Calculated properties

[PBEsol ΔSCF, scaled to measurement] LuLiK2H6 (space group Fm-3m, No. 225) (remark: in a strongly distorted host): predicted lowest Ce³⁺ 4f → 5d excitation energy = 1.90 eV
[r2SCAN+U ΔSCF, scaled to measurement] CuCaSrLi2PN4 (space group P21, No. 4): predicted lowest Ce³⁺ 4f → 5d excitation energy = 1.62 eV
[r2SCAN+U ΔSCF, scaled to measurement] Ca14Ac7P6NI28 (space group P3): predicted lowest Ce³⁺ 4f → 5d excitation energy = 2.30 eV
[r2SCAN+U ΔSCF, scaled to measurement] LaKCs2H6 (space group Fm-3m, No. 225): predicted lowest Ce³⁺ 4f → 5d excitation energy = 2.20 eV
[r2SCAN+U ΔSCF, scaled to measurement] YKCs2H4F2 (space group I4/mmm, No. 139): predicted lowest Ce³⁺ 4f → 5d excitation energy = 2.16 eV
[PBEsol ΔSCF, scaled to measurement] AlLaCaSiN4 (space group P21, No. 4): predicted lowest Ce³⁺ 4f → 5d excitation energy = 2.33 eV
[r2SCAN+U ΔSCF, scaled to measurement] monoclinic Lu2O3 (space group C2/m, No. 12): predicted lowest Ce³⁺ 4f → 5d excitation energy = 2.64 eV
[PBEsol ΔSCF, scaled to measurement] CaLiNaI4 (space group P4122, No. 91): predicted lowest Ce³⁺ 4f → 5d excitation energy = 3.30 eV